Formula & Symmetry & Case & Functional & Remark & Result & experiment \\
\hline
O$_6$PtSrW & P312 & - & BEEF-vdW & - & atomic volume 14.7 Å^3/atom & - \\
MgO$_6$Pt$_3$ & Cmmm & - & GGA-PBEsol & - & calculated direct band gap 0.334 eV & - \\
Al$_2$GaP$_3$ & I$\bar{4}$m2 & (001)-plane biaxial strain: -1% & GGA-PBEsol & - & strain energy E$_s$ 1.756 meV atom⁻¹; mean in-plane stress (negative in compression) -1.351 GPa & - \\
AuSc$_2$Si$_2$Zn & P$\bar{6}$m2 & lattice fixed to that of La$_2$AuZnSi$_2$ & GGA-PBEsol & - & mean nearest-neighbour distance 2.699 Å; average nearest-neighbor distance at the 12-coordinate Sc site 3.260 Å & - \\
Fe2Co & P-3m1 & -1.5% biaxial strain in the (0001) plane & EAM (force field) & - & strain energy E$_s$ 6.528 meV atom⁻¹; mean in-plane stress (negative in compression) -6.213 GPa & - \\
Pb$_6$SeTe$_5$ & C2/m & - & PET-OMAD-S (machine-learned potential) & - & atomic volume 32.6 Å^3/atom & - \\
As$_2$BaO$_{11}$Ta$_2$ & R$\bar{3}$m & (11$\bar{2}$0)-plane biaxial strain: +2.4% & AM05 & - & calculated direct band gap 2.693 eV & - \\
Sc$_3$SeTe$_2$ & P$\bar{3}$m1 & -4.5% [0001] uniaxial strain & r²SCAN & without LO-TO splitting & maximum zone-center phonon frequency (no LO-TO splitting) 232 cm-1 & - \\
BrI$_3$MgZn & P1 & - & HSE06+D3(BJ) & - & calculated direct band gap 4.468 eV & - \\
CsNa$_2$Sb & Fm$\bar{3}$m & - & SOGGA & - & C44 8.98 GPa; ν$_H$ 0.262; longitudinal sound speed in the polycrystalline material 2.947 km s⁻¹; transverse wave speed c$_T$ in a polycrystalline solid 1.673 km s⁻¹; elastic Debye temperature θ$_D$ 175.3 K & - \\
Al$_4$Nb$_3$Ti$_3$W$_2$ & I4/mmm & - & WC & - & density of electronic states g(E) within roughly 0.4 eV on either side of the Fermi level 0.789 states/eV per atom & - \\
Al$_2$Hf$_6$Pt & P$\bar{6}$2m & P = 8 GPa & r²SCAN & - & density of electronic states g(E) within roughly 0.2 eV on either side of the Fermi level 0.714 states/eV per atom & - \\
CaNi3ZnAl & P2/m & -0.5% uniaxial strain along [100] & GGA-PBEsol & - & lowest Γ-point phonon frequency excluding acoustic modes (imaginary reported as negative) 118.4 cm-1 & - \\
HfMg$_2$N$_4$Ti & P2/m & - & GGA-PBEsol & - & formation energy from the elements -1.48 eV/atom & - \\
TiSb2O6F2 & P-3 & - & HSE06+D3 & without LO-TO splitting & maximum zone-center phonon frequency (no LO-TO splitting) 900 cm-1 & - \\
Pb$_3$SSe$_2$SnTe & Pmm2 & -1% [100] uniaxial strain & r²SCAN & - & cell parameter a 4.319 Å; lattice parameter b 8.767 Å; length of lattice vector c 6.328 Å; density 7.332 g/cc; mean nearest-neighbour distance 2.928 Å; d$_{min}$(Se–first shell) 2.995 Å & - \\
AlGaN$_2$ & R3m & - & PBEsol on HSE06 bands + SOC & - & isotropically averaged electron mobility μ$_e$ at 300 K 1411 cm2/V·s; 300 K electron mobility parallel to the basal plane 1401 cm2/V·s; c-axis electron mobility at 300 K 1431 cm2/V·s; μ$_n$ (∥ stress, 300 K) 1401 cm2/V·s; mean electron mobility transverse to the applied stress at 300 K 1416 cm2/V·s; hole mobility μ$_h$ at 300 K (averaged over directions) 65.55 cm2/V·s & Al0.5Ga0.5N (alloy, P63mc): electron mobility = 33.6 cm²/(V s) (film, doped, 1.4e+18 carriers per cm³, 295 K, Hall mobility, van der Pauw Hall effect), electron mobility = 74 cm²/(V s) (film, 4.4e+18 carriers per cm³, n-type, Si-In co-doped); Al0.5Ga0.5N (alloy, wurtzite, P63mc): hole mobility = 2.7 cm²/(V s) (film, 2.2e+17 carriers per cm³, p-type, Mg-doped, on AlN/sapphire template) \\
Heusler Rh2CuSn & Fm-3m & - & HSE & doubtful: it includes the strain energy of another functional's geometry & formation energy from the elements -0.54 eV/atom & - \\
BLaS$_3$ & C2/m & - & HSE06+BSE & - & index of refraction at 589 nm (excitons included) 2.858 & - \\
Ba$_3$O$_7$Ti$_2$ & Fmm2 & -0.75% [010] uniaxial strain & r²SCAN & - & strain energy E$_s$ 0.388 meV atom⁻¹; σ (uniaxial, tension positive) -1.171 GPa & - \\
Cd$_2$SSe$_2$TeZn$_2$ & Amm2 & - & Stillinger-Weber (force field) & - & lowest Γ-point phonon frequency excluding acoustic modes (imaginary reported as negative) 72.82 cm-1 & - \\
ZrPtGa & P63/mmc & +1.5% uniaxial strain along [11-20] & SOGGA & - & density of electronic states g(E) within roughly 0.2 eV on either side of the Fermi level 0.510 states/eV per atom; σ (uniaxial, tension positive) 3.331 GPa & - \\
CuSiSr & P4/nmm & - & MS-B86bl & - & formation energy from the elements -0.26 eV/atom & - \\
CaO$_4$Sr & C2 & - & HSE & - & calculated direct band gap 5.600 eV; harmonic average of the effective mass of holes over crystal directions 1.510 mₑ & - \\
Ni$_3$PdZn$_8$ & Pm$\bar{3}$m & - & LDA (VWN) & doubtful & density of electronic states g(E) within roughly 0.4 eV on either side of the Fermi level 0.391 states/eV per atom & - \\
CoPSe & P2$_1$3 & - & HSE & - & atomic volume 14.3 Å^3/atom & - \\
Cu$_4$S$_4$Ti & I$\bar{4}$2m & - & WC & - & calculated energy gap 1.42 eV & - \\
Sc2GaAlN4 & C2/m & - & DD-r2SCANH & - & calculated energy gap 2.35 eV & - \\
WZrTa2Ge2 & I4mm & on the lattice of HfZrTa2Ge2 & r²SCAN & without LO-TO splitting & maximum zone-center phonon frequency (no LO-TO splitting) 247 cm-1 & - \\
YCuTe2 & P-3m1 & - & HSE & - & atomic volume 26.3 Å^3/atom & - \\
B$_2$Re & R$\bar{3}$m & (10$\bar{1}$0)-plane biaxial strain: +0.8% & PET-OMAD-S (machine-learned potential) & - & lowest Γ-point phonon frequency excluding acoustic modes (imaginary reported as negative) 88.17 cm-1 & - \\
ilmenite NiO$_3$Ti & R$\bar{3}$ & -0.5% [0001] uniaxial strain & HSE & not the ground state & calculated energy gap 4.07 eV & - \\